PBEsol gives GaAg2Li (Fm-3m) (remark: doubtful: the k-mesh, or the interpolation on it, may be too coarse) a density of states within about 0.4 eV of the Fermi level of 0.254 states/eV per atom.
LDA gives a neutral Sc_Sn center (next to 6 Ag and 3 Sc) in SnAgSc (P31m) (27-atom cell) a density of states within about 0.4 eV of the Fermi level of 0.590 states/eV per atom.
LDA predicts that the (100) surface of SnSi5 (I-4m2) (4.0 Å film, hydrogen-capped) (remark: doubtful: it includes the strain energy of another functional's geometry) has a surface energy relative to the bulk and H2 molecules of 0.066 J/m².
PBE+D3(BJ) predicts that a neutral Br_Cl center (site 2 of 2) in K5Cl3Br2 (C2/m) (30-atom cell, from the pure elements) (remark: doubtful: it includes the strain energy of another functional's geometry) has a formation energy of 0.25 eV.
PBEsol predicts that CrAlMo4N6 (R3) has a volume of 9.3 Å³ per atom.
LDA predicts that a Pb_Ti center (site 1 of 2) in Ti3Zr2N5 (C2/m) (1 in 9) has a density of states within about 0.4 eV of the Fermi level of 0.385 states/eV per atom.
PET-OMAD-S (machine-learned potential) predicts that the (010) surface of Ta5WC6 (Cmmm) (13.4 Å film) has a surface energy of 1.50 J/m².
PET-OMAD-S (machine-learned potential) gives a (001)-oriented surface of HgAg2Sr (Cmcm) (3.8 Å film) a surface energy of 0.79 J/m².
HSE06@PBE gives the (11-20) surface of YSeH (P-6m2) (3.8 Å film) a calculated band gap of 1.99 eV.
PBE predicts that ZrHfTi2Cr2N6 (C2) has a mean distance from Zr to its 6 nearest neighbours of 2.219 Å and a mean distance from Hf to its 6 nearest neighbours of 2.192 Å.
r²SCAN predicts that ZrSrO2 (R3m) has a volume of 19.2 Å³ per atom.
PBEsol gives ScZr2CN2 (P3m1) a lattice constant a of 3.241 Å and a lattice constant c of 7.911 Å.
PBE0@PBE predicts that a (100)-oriented surface of anhydrite (calcium sulfate) (Cmcm) (3.5 Å film) has a calculated band gap of 7.60 eV.
PBEsol predicts that a (0001)-oriented surface of hexagonal close-packed zinc (7.0 Å film) has a mean distance to the nearest neighbour of 2.635 Å, a distance between the film's outermost nuclei of 4.818 Å and a shortest distance between two atoms of 2.635 Å.
PET-OMat-S (machine-learned potential) gives a neutral Ag_S center (6-fold site) in silver chromium disulfide (R3m) (28-atom cell, from the pure elements) a formation energy of 2.30 eV.
r²SCAN gives a neutral F_i center in lithium selenide (Immm) (under +0.5% of biaxial strain in the (110) plane, 24-atom cell, Li-rich) (remark: doubtful: it includes the strain energy of another functional's geometry) a formation energy of -1.86 eV.
PBEsol gives a neutral V_Ga center (site 5 of 6) in Ga6N3P2As (P1) (24-atom cell, from the pure elements) a formation energy of 2.66 eV.
PBE+D3(BJ) predicts that a free-standing 2D crystal of CuSnO2 (P4mm) (3 layers) has a cleavage energy of 0.40 J/m².
In the lab, GaAs (F-43m) shows a formation enthalpy of -87.8 kJ/mol (at 298 K, by tin solution calorimetry). AM05 gives zinc-blende GaAs (F-43m) a formation energy of -0.35 eV per atom.
r²SCAN predicts that a neutral V_Al center (site 1 of 2) in dhcp aluminum (36-atom cell) has a density of states within about 0.4 eV of the Fermi level of 0.389 states/eV per atom.
GFN1-xTB (tight binding) gives Al2In3P5 (Imm2) a shear modulus (Hill average) of 30.06 GPa, a Young's modulus (Hill average) of 78.69 GPa, a Poisson's ratio (Hill average) of 0.309, a Vickers hardness (empirical estimate) of 4.539 GPa, a longitudinal speed of sound in a polycrystal of 5.344 km/s and a transverse speed of sound in a polycrystal of 2.810 km/s.
LDA gives a (100)-oriented surface of ZrHf3N4 (Imm2) (6.2 Å film) a work function of 4.09 eV.
r²SCAN gives a (0001)-oriented surface of titanium(III) oxide (R-3c) (4.6 Å film) a density of states within about 0.2 eV of the Fermi level of 0.658 states/eV per atom.
PBE predicts that a (11-20)-oriented surface of CdCaAsBr (P-6m2) (9.6 Å film) has an ionization potential of 4.49 eV.
revPBE gives a (001)-oriented surface of Al4Cu (Immm) (7.0 Å film) a density of states within about 0.2 eV of the Fermi level of 0.430 states/eV per atom.
PBE gives a (001)-oriented surface of rocksalt yttrium bismuthide (9.5 Å film) a surface energy of 0.48 J/m².
PBEsol predicts that InGaSbBi (R3m) has a volume of 33.2 Å³ per atom.
rSCAN gives a neutral V_S center in a sheet of WSSe (36-atom cell) (remark: doubtful) an electron affinity of 4.51 eV.
PBEsol gives a (11-20)-oriented surface of LuY2LaO6 (P3m1) (7.4 Å film) an ionization potential of 4.26 eV.
PBE predicts that SnMn3 (P63/mmc) (remark: doubtful) has a density of states within about 0.2 eV of the Fermi level of 0.857 states/eV per atom and a spin polarisation near the Fermi level of 7.56 %.
PBEsol gives PbSi5Ge4C2 (Cm) a volume of 18.5 Å³ per atom.
r²SCAN+rVV10 gives a (001)-oriented film of chromium dioxide (about 7 Å thick) an ionization potential of 6.44 eV.